When θ-Ga2Cu (P4/mmm) is calculated with PBE, the N(E) within ~0.2 eV of EF is 0.251 states/eV per atom and the mean Fermi speed is 11.27 10⁵ m/s.

When the (100) face of NiPtSi2 (Pmn21) (3.5 Å thick) is calculated with LDA, the vacuum work function is 4.8 eV.

We ran PBE on the (010) face of ordered Zr0.5Ti0.5Si (Pmc21) (15.4 Å thick) (remark: doubtful: it includes the strain energy of another functional's geometry) and found that its surface energy per unit area is 2.3 J/m2.

When La3FeO6 (R3) is calculated with HSE06, the calculated max. energy gap near EF is 3.734 eV, the calculated ε(lowest unoccupied) − ε(highest occupied) is 3.734 eV and the largest on-site spin moment is 4.205 Bohr magnetons.

We ran LDA on the (10-10) face of ZrS (P63/mmc) (8.7 Å thick) and found that its N(E) within ~0.2 eV of EF is 0.949 states/eV per atom.

We ran PBEsol on the (110) face of B1 BaTe (9.8 Å thick) and found that its CBM depth below vacuum is 2.6 eV. Experiment gives BaTe (cubic, Fm-3m) an electron affinity of 1.43 eV (298 K).

We ran non-SCC DFTB+LJ (tight binding) on an atomically thin sheet of BN (P-6m2) (3-layer slab) and found that its calculated band gap Eg is 3.9 eV. In the lab, BN (P-6m2) shows an optical gap of 5.83 eV (film, 1 layer, UV-vis absorption).

When a neutral sulfur vacancy defect (site 1 of 4) in MoW3S4Te4 (Pm) (24-atom supercell, referenced to the pure elements) is calculated with r2SCAN+D3(BJ), the energy of formation is 2.4 eV.

When a phosphorus atom occupying a germanium lattice site (next to 1 Ge and 3 Sn) in SnSi2Ge3 (P3m1) (1 out of 12) is calculated with AM05 (remark: doubtful), the N(E) within ~0.4 eV of EF is 0.170 states/eV per atom.

When the (11-20) face of FeNi (P-6m2) (7.4 Å thick) is calculated with PBE (remark: doubtful: it includes the strain energy of another functional's geometry), the surface energy per unit area is 2.5 J/m2.

When the (11-20) face of MgSiO3 (R3c) (4.8 Å thick) is calculated with r2SCAN, the average nearest-neighbor distance is 1.770 Å, the vertical distance between the film's topmost and bottommost nuclei is 4.102 Å and the shortest interatomic distance is 1.645 Å.

We ran PBEsol on Bi2CuKO6 (R32) (remark: doubtful) and found that its N(E) within ~0.4 eV of EF is 0.446 states/eV per atom.

When AlInSc3N5 (I4mm) is calculated with PET-OMat-S (machine-learned potential) (remark: without LO-TO splitting), the highest optical phonon frequency at Γ is 757 cm-1.

We ran PBE on an aluminum atom occupying a lithium lattice site in CuAuLi (Imma) (doped with 8.33% aluminum) and found that its N(E) within ~0.4 eV of EF is 0.313 states/eV per atom.

We ran PBEsol on Ga2InScN4 (Imma) and found that its calculated band gap Eg is 0.8 eV.

When a neutral germanium vacancy defect (site 3 of 4) in ordered Si0.5Ge0.5 (P1) (Ge-rich environment, 32 atoms per supercell) is calculated with MACE-MPA-0 (machine-learned potential), the energy of formation is 2.1 eV.